DFT results

cubic TaRuNi4 in F-43m, No. 216 by GGA-PBEsol → lowest optical phonon at the zone centre (negative if imaginary) 108.5 cm⁻¹
tetragonal Ir5Rh3 in P4/mmm, No. 123 by GGA-PBEsol → volume 14 Å³ per atom
rhombohedral TaWMoP3 in R3, No. 146 by GGA-PBEsol → elastic constant C33 487.2 GPa, elastic constant C44 199.5 GPa, Poisson's ratio (Hill average) 0.252, longitudinal speed of sound in a polycrystal 6.339 km/s, transverse speed of sound in a polycrystal 3.649 km/s, elastic Debye temperature 493.6 K
tetragonal Li3AgCl4 in I-42m, No. 121 by HSE → theoretical smallest direct gap 5.186 eV
monoclinic SrSc2O4 in P21/m, No. 11 by r²SCAN → lowest optical phonon at the zone centre (negative if imaginary) 84.64 cm⁻¹, mean electronic relative permittivity 3.821, long-wavelength refractive index (mean over directions) 1.955
trigonal ScKTe2 in P-3m1, No. 164 by GGA-PBEsol → formation energy -1.2 eV per atom
trigonal SrAg2O2 in P-3m1, No. 164 by SCAN → formation energy -1.2 eV per atom
hexagonal PtCu2Sn2 in P-6m2, No. 187 by PET-MAD-S 1.6 (machine-learned potential) → elastic constant C44 22.00 GPa, Poisson's ratio (Hill average) 0.382, longitudinal speed of sound in a polycrystal 3.910 km/s, transverse speed of sound in a polycrystal 1.708 km/s, elastic Debye temperature 218.1 K
trigonal B2NP in P3m1, No. 156 by WC (remark: doubtful: the gap is so narrow that the bands may be inverted) → hole mass (harmonic mean over directions) 0.320 m_e
rhombohedral InGaZnO4 in R3m, No. 160 by PBEsol0 → theoretical band gap 3.6 eV; vs observed: InGaZnO4 (R-3m): band gap 3.5 eV (single crystal)
Ga4AlSb5 in I-4 by GGA-PBEsol (remark: without LO-TO splitting) → highest zone-center phonon 301 cm⁻¹
cubic BaSrSn in F-43m, No. 216 by PET-MAD-S 1.6+D3(BJ) (machine-learned potential) → shear modulus (Hill average) 12.98 GPa, Young's modulus (Hill average) 32.51 GPa, elastic constant C11 48.13 GPa, elastic constant C12 8.76 GPa, elastic constant C44 9.76 GPa, Poisson's ratio (Hill average) 0.252
rhombohedral As4Se3 in R-3m, No. 166, under 3 GPa by rVV10 → lowest optical phonon at the zone centre (negative if imaginary) 39.78 cm⁻¹
GdScO2 in R-3m, at 4 GPa by GGA-PBEsol → magnetic moment 1.8 μB per atom
Ca2MgZn3 in R-3m by GGA-PBEsol → lowest optical phonon at the zone centre (negative if imaginary) 85.28 cm⁻¹, resistivity from phonons at 300 K (in the basal plane) 19.79 μΩ cm, resistivity from phonons at 300 K (along c) 21.14 μΩ cm, electron-phonon coupling constant λ 0.521, electrons' mean free path at 300 K 6.010 nm
cubic MnNi2Al in Fm-3m, No. 225 by HSE (remark: doubtful) → formation energy -0.6 eV per atom; vs observed: MnNi2Al (alloy, Pm-3m): formation enthalpy -128 kJ/mol (high-temperature direct reaction calorimetry)